Formula  Symmetry  Functional  Result  measured
HfZrSbP  No. 186  r²SCAN  unscreened plasma energy of the conduction electrons 2.55 eV; minimum unscreened plasma energy over polarizations 2.31 eV; position of the lowest plasmon resonance 18.43 eV; α_s (opaque sample) 48 %; visible light transmission (VLT) through a 10 nm film 29 %; spectral extent of optical hyperbolicity 0.00 eV  -
Sc₅Se₈  No. 12  r²SCAN+rVV10  unscreened plasma energy of the conduction electrons 2.05 eV; minimum unscreened plasma energy over polarizations 1.64 eV; position of the lowest plasmon resonance 1.01 eV; width of the transparency window above the plasmon 0.00 eV; α_s (opaque sample) 73 %; visible light transmission (VLT) through a 10 nm film 65 %  -
TiRhPt₃  No. 12  r²SCAN  unscreened plasma energy of the conduction electrons 3.22 eV; minimum unscreened plasma energy over polarizations 2.96 eV; α_s (opaque sample) 34 %; visible light transmission (VLT) through a 10 nm film 10 %; spectral extent of optical hyperbolicity 0.00 eV; mean imaginary part of the interband dielectric function from 800 to 2500 nm 61  -
Rh₂AgSi  No. 123  r²SCAN  unscreened plasma energy of the conduction electrons 5.62 eV; minimum unscreened plasma energy over polarizations 4.68 eV; position of the lowest plasmon resonance 18.21 eV; −ε_1/ε_2 at 633 nm 0.26; α_s (opaque sample) 40 %; visible light transmission (VLT) through a 10 nm film 29 %  -
HfTi2NbN4  P2/m  r²SCAN  unscreened plasma energy of the conduction electrons 7.14 eV; minimum unscreened plasma energy over polarizations 6.33 eV; position of the lowest plasmon resonance 15.57 eV; −ε_1/ε_2 at 633 nm 3.6; α_s (opaque sample) 19 %; visible light transmission (VLT) through a 10 nm film 58 %  -
Sr₈Pd₃Ag₂  No. 65  r²SCAN  unscreened plasma energy of the conduction electrons 2.63 eV; minimum unscreened plasma energy over polarizations 2.45 eV; position of the lowest plasmon resonance 8.70 eV; −ε_1/ε_2 at 633 nm 0.82; α_s (opaque sample) 39 %; visible light transmission (VLT) through a 10 nm film 49 %  -
MoNi₂Pd₅  No. 55  r²SCAN  unscreened plasma energy of the conduction electrons 3.34 eV; minimum unscreened plasma energy over polarizations 2.56 eV; position of the lowest plasmon resonance 8.34 eV; −ε_1/ε_2 at 633 nm 0.55; α_s (opaque sample) 27 %; visible light transmission (VLT) through a 10 nm film 12 %  -
Zr₂CoAu  No. 123  r²SCAN  unscreened plasma energy of the conduction electrons 3.73 eV; minimum unscreened plasma energy over polarizations 2.42 eV; position of the lowest plasmon resonance 13.38 eV; −ε_1/ε_2 at 633 nm 0.07; α_s (opaque sample) 42 %; visible light transmission (VLT) through a 10 nm film 32 %  -
CaZn₂GaGe  No. 44  r²SCAN  unscreened plasma energy of the conduction electrons 4.87 eV; minimum unscreened plasma energy over polarizations 2.91 eV; position of the lowest plasmon resonance 13.59 eV; α_s (opaque sample) 43 %; visible light transmission (VLT) through a 10 nm film 17 %; spectral extent of optical hyperbolicity 0.58 eV  -
Hf₄ZnGaC₂  No. 187  r²SCAN  unscreened plasma energy of the conduction electrons 4.24 eV; minimum unscreened plasma energy over polarizations 1.89 eV; position of the lowest plasmon resonance 16.38 eV; −ε_1/ε_2 at 633 nm 0.07; α_s (opaque sample) 47 %; visible light transmission (VLT) through a 10 nm film 39 %  -
Y₄Ni₃Pd  No. 6  r²SCAN  unscreened plasma energy of the conduction electrons 3.48 eV; minimum unscreened plasma energy over polarizations 2.72 eV; position of the lowest plasmon resonance 12.80 eV; −ε_1/ε_2 at 633 nm 0.18; α_s (opaque sample) 40 %; visible light transmission (VLT) through a 10 nm film 25 %  -
Mg3Zn2Ga4  C2/m  r²SCAN  unscreened plasma energy of the conduction electrons 6.27 eV; minimum unscreened plasma energy over polarizations 5.63 eV; position of the lowest plasmon resonance 13.24 eV; −ε_1/ε_2 at 633 nm 0.14; α_s (opaque sample) 29 %; visible light transmission (VLT) through a 10 nm film 8 %  -
ZrTaNb2  Fm-3m  r²SCAN  unscreened plasma energy of the conduction electrons 7.65 eV; position of the lowest plasmon resonance 10.25 eV; −ε_1/ε_2 at 633 nm 0.88; α_s (opaque sample) 30 %; visible light transmission (VLT) through a 10 nm film 40 %; mean imaginary part of the interband dielectric function from 800 to 2500 nm 25  -
Sr₂AlGe₃  No. 69  r²SCAN  unscreened plasma energy of the conduction electrons 4.19 eV; minimum unscreened plasma energy over polarizations 2.28 eV; position of the lowest plasmon resonance 12.78 eV; α_s (opaque sample) 48 %; visible light transmission (VLT) through a 10 nm film 36 %; spectral extent of optical hyperbolicity 0.00 eV  -
Tm₅Si₃C  No. 193  r²SCAN  unscreened plasma energy of the conduction electrons 2.17 eV; minimum unscreened plasma energy over polarizations 1.35 eV; position of the lowest plasmon resonance 15.45 eV; α_s (opaque sample) 52 %; visible light transmission (VLT) through a 10 nm film 29 %; spectral extent of optical hyperbolicity 0.00 eV  -
MgRuZn6  C2/m  r²SCAN  unscreened plasma energy of the conduction electrons 4.00 eV; minimum unscreened plasma energy over polarizations 3.32 eV; position of the lowest plasmon resonance 13.65 eV; α_s (opaque sample) 42 %; visible light transmission (VLT) through a 10 nm film 15 %; spectral extent of optical hyperbolicity 0.00 eV  -
Ca₃Ni  No. 63  r²SCAN+rVV10  unscreened plasma energy of the conduction electrons 2.64 eV; minimum unscreened plasma energy over polarizations 2.15 eV; position of the lowest plasmon resonance 5.05 eV; −ε_1/ε_2 at 633 nm 0.82; α_s (opaque sample) 34 %; visible light transmission (VLT) through a 10 nm film 42 %  -
CaAg₂Au₁₀  No. 69  r²SCAN  unscreened plasma energy of the conduction electrons 5.30 eV; minimum unscreened plasma energy over polarizations 4.89 eV; −ε_1/ε_2 at 633 nm 1.5; α_s (opaque sample) 27 %; visible light transmission (VLT) through a 10 nm film 45 %; spectral extent of optical hyperbolicity 0.00 eV  -
YCu₆O₈Cl  No. 225  r²SCAN  unscreened plasma energy of the conduction electrons 1.34 eV; position of the lowest plasmon resonance 12.32 eV; α_s (opaque sample) 73 %; visible light transmission (VLT) through a 10 nm film 58 %; mean imaginary part of the interband dielectric function from 800 to 2500 nm 7.4  -
Hf3Se  Cmcm  r²SCAN  unscreened plasma energy of the conduction electrons 3.00 eV; minimum unscreened plasma energy over polarizations 2.56 eV; position of the lowest plasmon resonance 19.44 eV; α_s (opaque sample) 45 %; visible light transmission (VLT) through a 10 nm film 18 %; spectral extent of optical hyperbolicity 0.00 eV  -
La4TiN5  I4  r²SCAN  unscreened plasma energy of the conduction electrons 2.64 eV; minimum unscreened plasma energy over polarizations 2.42 eV; position of the lowest plasmon resonance 1.15 eV; width of the transparency window above the plasmon 0.64 eV; α_s (opaque sample) 71 %; visible light transmission (VLT) through a 10 nm film 66 %  -
Ba₂ZnIn₂  No. 12  r²SCAN  unscreened plasma energy of the conduction electrons 2.25 eV; minimum unscreened plasma energy over polarizations 1.98 eV; position of the lowest plasmon resonance 9.91 eV; α_s (opaque sample) 48 %; visible light transmission (VLT) through a 10 nm film 27 %; spectral extent of optical hyperbolicity 0.00 eV  -
BaRu₂C₂  No. 70  r²SCAN  unscreened plasma energy of the conduction electrons 2.56 eV; minimum unscreened plasma energy over polarizations 1.76 eV; position of the lowest plasmon resonance 12.75 eV; α_s (opaque sample) 52 %; visible light transmission (VLT) through a 10 nm film 23 %; spectral extent of optical hyperbolicity 0.00 eV  -
CaSc₃Pd₄  No. 123  r²SCAN  unscreened plasma energy of the conduction electrons 5.35 eV; minimum unscreened plasma energy over polarizations 4.51 eV; position of the lowest plasmon resonance 10.50 eV; −ε_1/ε_2 at 633 nm 0.93; α_s (opaque sample) 36 %; visible light transmission (VLT) through a 10 nm film 53 %  -
Nb₂BP  No. 194  r²SCAN  unscreened plasma energy of the conduction electrons 3.36 eV; minimum unscreened plasma energy over polarizations 2.96 eV; position of the lowest plasmon resonance 21.33 eV; α_s (opaque sample) 48 %; visible light transmission (VLT) through a 10 nm film 29 %; spectral extent of optical hyperbolicity 0.00 eV  -
CrFeAs  No. 216  r²SCAN  unscreened plasma energy of the conduction electrons 3.79 eV; position of the lowest plasmon resonance 16.87 eV; α_s (opaque sample) 52 %; visible light transmission (VLT) through a 10 nm film 30 %; mean imaginary part of the interband dielectric function from 800 to 2500 nm 17  CrFeAs (P-62m): plasma energy 0.879 eV (along c, 6 K, reflectance)
Ag5PdSe5  C2/m  r²SCAN  unscreened plasma energy of the conduction electrons 4.02 eV; minimum unscreened plasma energy over polarizations 2.92 eV; position of the lowest plasmon resonance 15.54 eV; −ε_1/ε_2 at 633 nm 0.05; α_s (opaque sample) 47 %; visible light transmission (VLT) through a 10 nm film 42 %  -
PdAu₂Sn₃  No. 167  r²SCAN  unscreened plasma energy of the conduction electrons 6.57 eV; minimum unscreened plasma energy over polarizations 6.26 eV; position of the lowest plasmon resonance 12.13 eV; −ε_1/ε_2 at 633 nm 0.87; α_s (opaque sample) 25 %; visible light transmission (VLT) through a 10 nm film 20 %  -
KLi₂Au₂As₂  No. 166  r²SCAN  unscreened plasma energy of the conduction electrons 3.97 eV; minimum unscreened plasma energy over polarizations 0.16 eV; position of the lowest plasmon resonance 12.25 eV; α_s (opaque sample) 59 %; visible light transmission (VLT) through a 10 nm film 53 %; spectral extent of optical hyperbolicity 0.30 eV  -
Ag2AuGa  Pnma  r²SCAN  unscreened plasma energy of the conduction electrons 5.90 eV; minimum unscreened plasma energy over polarizations 5.39 eV; −ε_1/ε_2 at 633 nm 1.0; α_s (opaque sample) 23 %; visible light transmission (VLT) through a 10 nm film 28 %; spectral extent of optical hyperbolicity 0.00 eV  -
Y₂Ga₃Si₂  No. 12  r²SCAN  unscreened plasma energy of the conduction electrons 4.55 eV; minimum unscreened plasma energy over polarizations 4.18 eV; position of the lowest plasmon resonance 14.84 eV; −ε_1/ε_2 at 633 nm 0.07; α_s (opaque sample) 37 %; visible light transmission (VLT) through a 10 nm film 15 %  -
CaNi4Ga6  P-6m2  r²SCAN  unscreened plasma energy of the conduction electrons 5.05 eV; minimum unscreened plasma energy over polarizations 3.64 eV; position of the lowest plasmon resonance 14.39 eV; −ε_1/ε_2 at 633 nm 0.54; α_s (opaque sample) 33 %; visible light transmission (VLT) through a 10 nm film 28 %  -